La2W3O12 (C2/c): calculated and measured properties

Highest zone-center phonon (calculated without LO-TO splitting): calculated: r²SCAN 960 cm⁻¹ | lab: 950 cm⁻¹ (alpha, modulated scheelite-type, powder, 300 K, Raman scattering)